According to GGA-PBEsol, Cd7ZnSeTe7 (R3m) has an E_form of -0.39 eV atom⁻¹.
At the GGA-PBEsol level, cubic hafnium(IV) nitride (uniaxial [111] strain of +1.2%) shows a directionally averaged hole effective mass (harmonic mean) of 0.564 m_e, an E_strained − E_unstrained of 1.636 meV/atom and a uniaxial normal stress (compression negative) of 4.089 GPa.
At the r2SCAN meta-GGA level, KTP-type RbTiPO₅ (pressure: 5 GPa) (remark: doubtful) shows a directionally averaged hole effective mass (harmonic mean) of 1.847 m_e.
According to PET-OMAD-S (machine-learned potential), MgWSe₄ (P2/c) has a volume per atom of 23.1 Å^3/atom.
At the PBEsol+DMFT level, BaSr₂RuSb₂O₆ (P3m1) shows a maximum PM-phase persistent d-shell moment of 0.050 μB, a maximum instantaneous local moment of a d shell of 1.016 μB and an effective mass enhancement of 1.039.
At the TPSS level, TaTiW₂ (P4₂/mmc) (remark: doubtful: it includes the strain energy of another functional's geometry) shows an E_form of 0.02 eV atom⁻¹.
According to PET-MAD-S 1.6 (machine-learned potential), In₆WO₁₂ (R3̄) ((112̄0) biaxial strain, ε = -0.75%) has a volume per atom of 12.2 Å^3/atom. In the lab, unstrained In6WO12 (R-3) shows a volume of 12.19 Å³/atom (diffraction).
At the DFT-LDA level, ZrTiO4 (P-421m) (+2% uniaxial strain along [001], other dimensions held) shows a calculated minimum direct band gap of 2.273 eV. In the lab, unstrained ZrTiO4 (alloy, Pbcn) shows a band gap of 3.65 eV (diffuse reflectance at room temperature).
At the GGA-PBEsol level, LaMgPS (R3̄m) shows a density of 3.954 g/cm^3, an average nearest-neighbour interatomic distance of 2.669 Å, a length of lattice vector a of 4.478 Å, a lattice parameter c of 32.83 Å and an average distance from the Mg site to its 4 nearest neighbors of 2.660 Å.
According to r2SCAN meta-GGA, MnSi (Pm-3m) has a near-Fermi-level density of states (DOS, window half-width ≈ 0.2 eV) of 0.938 states/eV per atom, a mean Fermi speed of 4.067 10⁵ m/s, a shear modulus (VRH average) of 127.0 GPa, a Young's modulus E in the Hill approximation of 326.6 GPa, a stiffness matrix element C11 of 386.0 GPa and a stiffness matrix element C12 of 188.7 GPa.
At the PET-OMAD-S (machine-learned potential) level, Mg₃Ag₂P₂S (P4/mmm) (pressure: 8 GPa) shows a volume per atom of 16.2 Å^3/atom.
At the r2SCAN meta-GGA level, YPdP (P6̄m2) shows a near-Fermi-level density of states (DOS, window half-width ≈ 0.2 eV) of 0.371 states/eV per atom, a mean Fermi speed of 4.754 10⁵ m/s, a shear modulus (VRH average) of 48.92 GPa, a Young's modulus E in the Hill approximation of 129.7 GPa, a stiffness matrix element C11 of 221.9 GPa and a stiffness matrix element C12 of 136.8 GPa.